{"formula": "Ni₃TeO₆", "sg": "R3, no. 146", "case": "using the r2SCAN+U-optimized structure", "xc": "PBE0", "computed VBM–CBM gap [eV]": 4.11, "observed": "band gap = 2.6 eV (single crystal, optical transmittance)"}
{"formula": "AuCl₃", "sg": "P2₁/c, no. 14", "xc": "r2SCAN+D4", "ΔEf [eV atom⁻¹]": -0.45, "observed": "formation enthalpy = -28.3 kcal/mol, or -0.307 eV/atom (298 K)"}
{"formula": "half-Heusler LuPtBi", "xc": "OFR2", "a [Å]": 6.581, "observed": "a = 6.586 Å (295 K, powder X-ray diffraction refinement)"}
{"formula": "CaC2-type LuC₂", "xc": "HSEsol", "cell volume per atom [A^3/atom]": 12.5}
{"formula": "alpha-Ti", "xc": "HSE06", "cell volume per atom [A^3/atom]": 17.2, "observed": "volume = 17.66 Å³/atom (diffraction)"}
{"formula": "FeCr₂O₄", "sg": "Fd3̄m, no. 227", "xc": "r²SCAN", "ΔEf [eV atom⁻¹]": -2.14, "observed": "formation enthalpy = -1445.5 kJ/mol, or -2.1402 eV/atom (chromite, 298.15 K)"}
{"formula": "scheelite-type LiLuF₄", "xc": "r²SCAN", "elastic constant C33 [GPa]": 186, "elastic constant C44 [GPa]": 43.9, "elastic constant C66 [GPa]": 24.7}
{"formula": "cubic perovskite KZnF₃", "xc": "RPBE", "elastic constant C33 [GPa]": 94.6, "elastic constant C44 [GPa]": 30.8, "elastic constant C66 [GPa]": 30.8, "observed": "C44 = 38.1 GPa"}